Calculated properties

cubic CsPbF3 [Pm-3m], +2% biaxial strain in the (001) plane by PBE (remark: doubtful; without LO-TO splitting) → highest zone-center phonon frequency 142 cm-1
Co2PCl [P3m1] by PBEsol → formation energy -0.12 eV/atom
rutile TiO2 [P42/mnm], +3.6% biaxial strain in the (001) plane by GW (G₀W₀@PBE) → computed smallest direct gap 3.283 eV; vs observed: unstrained TiO2 (rutile, P42/mnm): smallest direct gap 3.2 eV
TiTaCr2N4 [P2/m], at 2.5 GPa by PET-OMat-S (machine-learned potential) → volume 9.3 Å³/atom
β-SiC, -1.5% uniaxial strain along [110] by HSE06@PBE → computed band gap 2.13 eV; vs observed: unstrained SiC (3C, F-43m): band gap 2.39 eV (298 K)
ordered Sn0.5Si0.25Ge0.25Se2, 2D slab, +1.2% biaxial strain in its plane by PBE → energy relative to the unstrained cell 2.958 meV/atom, mean in-plane stress, positive in tension 0.985 N/m
TiSi [Cmmm], -2.4% uniaxial strain along [001] by LDA → density of states within about 0.2 eV of the Fermi level 0.569 states/eV per atom, uniaxial stress, positive in tension -4.605 GPa
CuAu-ordered GaAlAs2 [P-4m2] by HSEsol+SOC → computed smallest direct gap 1.490 eV
MnAgSrAs2 [I-4m2] by LAK (remark: doubtful: it includes the strain energy of another functional's geometry) → formation energy -0.56 eV/atom
wurtzite AlAs [P63mc] by PBEsol+D3(BJ) → volume 22.4 Å³/atom; vs observed: AlAs (F-43m): volume 22.67 Å³/atom (diffraction)
TaFeO4 [P21/c], +1.2% uniaxial strain along [100] by PBE → largest spin moment on one atom 3.837 μB, energy relative to the unstrained cell 0.737 meV/atom, uniaxial stress, positive in tension 1.946 GPa; vs observed: unstrained TaFeO4 (P42/mnm): ordered moment 2.96 μB (for Fe, 77 K)
Mg2CdZnO4 [P4/mmm], -2% biaxial strain in the (110) plane by PBEsol → lowest optical phonon at the zone centre (negative if imaginary) 108.7 cm⁻¹
Sn2Pt2Y [I4/mmm] by PBE → density 10.41 g/cm³, mean distance to the nearest neighbour 2.814 Å, lattice constant a 4.688 Å, lattice constant c 10.40 Å, mean distance from the Sn site to its 5 nearest neighbours 2.666 Å
Ni4Co2FeMn [C2/m], -1.2% uniaxial strain along [001] by PBEsol → volume 10.6 Å³/atom
TiMg2GeO6 [R3] by MACE-MPA-0+D3(BJ) (machine-learned potential) → shear modulus (Hill average) 88.22 GPa, Young's modulus (Hill average) 224.8 GPa, elastic constant C11 322.2 GPa, elastic constant C12 132.4 GPa, elastic constant C13 81.79 GPa, elastic constant C33 270.3 GPa
BiPd2As [P-6m2] by PBE → bulk modulus 102 GPa